First-principles data

- ZrVSi₂ [Cmmm]: PET-OMat-S (machine-learned potential) lowest optical phonon at the zone centre (negative if imaginary) -41.64 cm⁻¹
- CrMoN₂ [P4/mmm]: PET-OMat-S (machine-learned potential) (remark: without LO-TO splitting) top optical phonon 450 cm-1
- wurtzite GaP, +0.75% biaxial strain in the (0001) plane: DFT-PBEsol lowest optical phonon at the zone centre (negative if imaginary) 74.72 cm⁻¹
- HoP [Fm3̄m]: DFT-PBEsol (remark: not the ground state) volume 21.3 Å³/atom; vs expt.: volume = 22.26 Å³/atom (diffraction)
- TaMoSe4 [Pmmn], +3% biaxial strain in the (010) plane: PBE+D3(BJ) volume 21.4 Å³/atom
- TiV₂TaO₈ [Pm]: MACE-MPA-0 (machine-learned potential) (remark: without LO-TO splitting) top optical phonon 739 cm-1
- SiZr₂TiO₈ [C2/m]: DFT-PBE (remark: doubtful: it includes the strain energy of another functional's geometry) energy of formation -2.96 eV/atom
- AgScOS [P3m1]: DFT-PBEsol calculated band gap 0.00 eV
- Co₃Pt [Pm3̄m]: EAM (force field) shear modulus (Hill average) 54.65 GPa, Young's modulus (Hill average) 149.8 GPa, elastic constant C11 229.2 GPa, elastic constant C12 175.5 GPa, elastic constant C44 87.63 GPa, Poisson's ratio (Hill average) 0.371
- CoCu [P6̄m2], +0.8% biaxial strain in the (10-10) plane: DFT-PBE lattice constant c 4.298 Å, density 8.771 g/cm³, mean distance to the nearest neighbour 2.487 Å, shortest distance from Cu to its first shell of neighbours 2.487 Å, longest distance from Cu to its first shell of neighbours 2.592 Å, strain normal to the (10-10) plane -0.606 %
- AgCoAsCl [R3m]: DFT-PBEsol hole mass (harmonic mean over directions) 4.088 m_e
- SnSi₅C₆ [P3m1], +2.4% biaxial strain in the (0001) plane, other dimensions held: DFT-PBE calculated band gap 1.12 eV